Formula  Space group  System  experiment  Functional  Remark  Average volume per atom [Å^3/atom]
AlNbO4 (aluminum niobium oxide)  P-4m2  -  -  r²SCAN+rVV10  -  9.9
ordered In0.5Ga0.5N  R3m  +0.75% biaxial strain parallel to (0001)  -  PET-OMat-S (machine-learned potential)  -  14.1
θ-TaN  P-6m2  -  volume 10.78 Å³/atom (diffraction)  PBE  -  10.9
Sc-Zn compound ScZn4  I4/mmm  -  -  LDA  -  14.7
InBNAs  R3m  at 2 GPa  -  SevenNet-0 (machine-learned potential)  -  14.6
Au3PS3  R3c  -  -  PET-OMat-S (machine-learned potential)  -  22.3
CSi9  I-4  -  -  r2SCAN  -  17.6
GaBP2  P-4m2  -  -  SevenNet-l3i5 (machine-learned potential)  -  15.3
ScBa2BiO6 (scandium barium bismuth oxide)  P4/mmm  ordered P4/mmm structure with 33% unlike-atom pairs  -  r2SCAN  -  14.9
B2 CoAl  -  -  -  PET-OMAD-S (machine-learned potential)  -  11.2
MoSSe  P-6m2  -  -  GFN1-xTB (tight binding)  doubtful: it relaxed to a cell whose proportions differ from the given one's by over 8%  19.0
Ta6PtAl  Pm-3  -  -  PBE  -  17.5
MoW  Cmm2  -  -  EAM (force field)  -  15.8
2H-Si  -  -1% biaxial strain parallel to (10-10)  unstrained Si (Fd-3m): volume 20.02 Å³/atom (diffraction)  PET-OMAD-S (machine-learned potential)  -  19.8
CuZnSe2 (copper zinc selenide)  R3m  -1% biaxial strain parallel to (0001)  -  PBE  -  22.0
Pt-Pd compound Pt4Pd  C2/m  +0.5% biaxial strain parallel to (001)  -  EAM (force field)  -  15.0